First-principles data

## InNaSe₂ [R3̄m, No. 166], r²SCAN-relaxed geometry
G0W0 and the Wannier-Mott model, for the lowest exciton, which may be dark or indirect results
remark: estimated for the indirect exciton, with the direct one at 2.36 eV, and with the binding by the Wannier–Mott model
calculated optical gap: 2.18 eV

## CuBaSeF [P4/nmm, No. 129], r²SCAN-relaxed geometry
G0W0 and the Wannier-Mott model, for the lowest exciton, which may be dark or indirect results
remark: with the binding by the Wannier–Mott model
calculated optical gap: 2.75 eV
experimental value: band gap = 3.0 eV (optical measurement)